Calculated properties

## LiBe2BO3F2 (R32)
DFT (PBEsol) results
remark: without LO-TO splitting
ω_max(Γ): 1297 1/cm

## α-V2O5 (Pmmn)
DFT-LDA results
remark: doubtful: it relaxed to a cell whose proportions differ from the given one's by over 8%
bulk modulus B: 112 GPa
measured: bulk modulus = 50 GPa

## ordered Nb0.5Ta0.5Al3 (C2/m), biaxial ε_∥ = +2%, (001) plane
PET-OMat-S (machine-learned potential) results
mean atomic volume: 16 A^3/atom

## Ba2ZrSnO6 (P4/mmm)
rSCAN results
reciprocal of the direction-averaged inverse hole effective mass: 1.405 mₑ

## ZnCdPbO3 (P4mm)
rev-vdW-DF2 results
mean atomic volume: 16 A^3/atom

## TaRuCoNi (F-43m)
PBE+rVV10L results
magnetic moment per atom: 0.5 μB/atom

## α-quartz SiO2 (P3221), +1% uniaxial strain along [0001]
DFT (PBEsol) results
remark: without LO-TO splitting
ω_max(Γ): 1142 1/cm
measured: unstrained SiO2 (P3221): highest zone-centre phonon = 1157 cm⁻¹ (1.5 K, infrared reflectivity fit)

## HgPSeS2, ultrathin sheet
HSE06@PBE results
computed minimum vertical band gap: 2.662 eV

## WSiC2 (P3m1), -1.2% biaxial strain in the (10-10) plane
DFT (PBE) results
c lattice constant: 11.02 Å
ρ: 8.492 g cm⁻³
average nearest-neighbor distance: 1.933 Å
minimum first-shell distance around W: 1.999 Å
first-shell W bond distance (max.): 2.103 Å
relative change in the (10-10) interplanar spacing: 0.873 %

## PbSnSSe (Pmm2), uniaxial strain ∥ [001]: -3%
PET-OMat-S (machine-learned potential) results
E(ε) − E(0): 2.437 meV/atom
σ (uniaxial, tension positive): -0.941 GPa

## CaMgFeH6 (F-43m), -1.5% biaxial strain in the (110) plane
DFT (PBEsol) results
E(ε) − E(0): 2.226 meV/atom
mean in-plane stress (negative in compression): -2.467 GPa

## Li2GeTeO6 (R3), lattice fixed to that of Li2ZrTeO6
DFT (PBE) results
average nearest-neighbor distance: 1.987 Å
mean distance d_avg of the 6 nearest atoms from the Ge site: 2.008 Å

## chalcopyrite CdSiAs2 (I-42d)
DFT (PBEsol) results
reciprocal of the direction-averaged inverse hole effective mass: 0.102 mₑ

## Ti2MnOs (Fm-3m)
DFT (PBEsol) results
magnetic moment per atom: 0.1 μB/atom

## KLiTe (P4/nmm), -2% biaxial strain in the (001) plane
DFT (PBEsol) results
mean atomic volume: 28 A^3/atom
measured: unstrained KLiTe (P4/nmm): volume = 30.12 Å³/atom (diffraction)

## CdBiSe2Cl, ultrathin sheet
WC results
computed minimum vertical band gap: 0.736 eV